Simulation summary

Within DFT-PBEsol, BaSnZrTiO6 (F-43m) is found to have a volume per atom of 13.2 A^3/atom.
Within PET-OMat-S (machine-learned potential), MgSb2 (Amm2) is found to have a volume per atom of 27.2 A^3/atom.
Within DFT-r2SCAN, GaSb (gallium(III) antimonide) (+0.8% uniaxial strain along [001]) is found to have a volume per atom of 29.0 A^3/atom.
Within DFT-PBEsol, HfTi2Mo3N6 (P3m1) (+0.8% biaxial strain in the (0001) plane) is found to have a volume per atom of 10.1 A^3/atom.
Within DFT-PBEsol, ordered Nb0.5Ta0.5N (P-3m1) is found to have a volume per atom of 10.6 A^3/atom.
LaCoF6 (P42/mcm) was studied in PBE+U, where its volume per atom equals 13.7 A^3/atom.
Within DFT-PBEsol, Si3Ge (P3m1) (at 1.5 GPa) is found to have a volume per atom of 20.4 A^3/atom.
Within DFT-r2SCAN, W (wolfram) is found to have a volume per atom of 16.0 A^3/atom. Measurements on it find a volume of 15.85 Å³/atom (298 K, diffraction).
Cd5ZnSSe5 (Cm) (-1.2% uniaxial strain along [010]) was studied in Stillinger-Weber (force field), where its volume per atom equals 26.2 A^3/atom.
Within PET-MAD-S 1.6+D3(BJ) (machine-learned potential), ferroelectric lithium metatantalate (+2.25% biaxial strain in the (0001) plane) is found to have a volume per atom of 10.7 A^3/atom. In experiments on unstrained LiTaO3 (R3c), the volume is 10.56 Å³/atom (diffraction).
Within PBE+U, Cu3Fe3MoO8 (R-3m) is found to have a volume per atom of 13.7 A^3/atom.
BaSrHfTiO6 (Pmm2) was studied in vdW-DF2, where its volume per atom equals 14.4 A^3/atom.
Within DFT-PBE, TiS (P63/mmc) is found to have a volume per atom of 14.9 A^3/atom. In experiments on it, the volume is 15.18 Å³/atom (diffraction).
Within DFT-PBEsol, ordered In0.8Ga0.2P0.6Sb0.4 (R3m) (-3% biaxial strain in the (11-20) plane) is found to have a volume per atom of 26.9 A^3/atom.
Within PET-OMAD-S (machine-learned potential), Al3PAs2 (P3m1) is found to have a volume per atom of 22.0 A^3/atom.
InGaZnO4 (Imma) (started as Imma (form 1)) was studied in DFT-PBEsol, where its volume per atom equals 11.6 A^3/atom.
Within DFT-PBEsol, ordered Ta0.25Nb0.75W (Cmmm) is found to have a volume per atom of 16.5 A^3/atom.
Within DFT-PBE, VNbS4 (Cmmm) is found to have a volume per atom of 19.1 A^3/atom.
NiZnSb (F-43m) was studied in PET-OMat-S (machine-learned potential), where its volume per atom equals 17.5 A^3/atom.
MoCoSi4 (R-3m) (at 10 GPa) was studied in PET-OMAD-S (machine-learned potential), where its volume per atom equals 13.2 A^3/atom.
Nb3MoS7Se (P3m1) was studied in r2SCAN+D3(BJ), where its volume per atom equals 19.4 A^3/atom.
ZnGeN2 (zinc germanium dinitride) (R3m) (at 10 GPa) was studied in vdW-DF-cx, where its volume per atom equals 11.2 A^3/atom. Experiment gives ZnGeN2 (Pna21) at ambient pressure a volume of 11.40 Å³/atom (diffraction).
Within DFT-PBE, NbAs (niobium monoarsenide) (I41md) (+3% biaxial strain in the (100) plane) is found to have a volume per atom of 18.3 A^3/atom. In experiments on unstrained NbAs (I41md), the volume is 17.39 Å³/atom (diffraction).
Within PET-OMAD-S (machine-learned potential), GaHg (P213) (+1% uniaxial strain along [001]) is found to have a volume per atom of 21.1 A^3/atom.
Within PET-OMat-S (machine-learned potential), SnSi3CGe3 (Cm) (+1.5% biaxial strain in the (100) plane) is found to have a volume per atom of 20.7 A^3/atom.
RuTiO4 (Cmmm) was studied in DFT-PBEsol, where its volume per atom equals 10.4 A^3/atom.
Within PBE+SOC, NaCl-type thallium monobromide is found to have a volume per atom of 38.5 A^3/atom. Measurements on TlBr (Pm-3m) find a volume of 31.52 Å³/atom (diffraction).
wurtzite GaN (P63mc) (-1.5% uniaxial strain along [0001]) was studied in DFT-r2SCAN, where its volume per atom equals 11.3 A^3/atom. Experimentally, unstrained GaN (P63mc) has a volume of 11.52 Å³/atom (diffraction).
Within DFT-r2SCAN, ordered CdSe0.5Te0.5 (P3m1) is found to have a volume per atom of 32.0 A^3/atom.
ordered Ge0.5Sn0.5O (Cmc21) was studied in DFT (LDA), where its volume per atom equals 15.2 A^3/atom.
Within Stillinger-Weber (force field), ordered Cd0.2Zn0.8S (R3m) is found to have a volume per atom of 20.7 A^3/atom.
V4AlC3 MAX phase was studied in DFT-PBEsol, where its volume per atom equals 10.2 A^3/atom.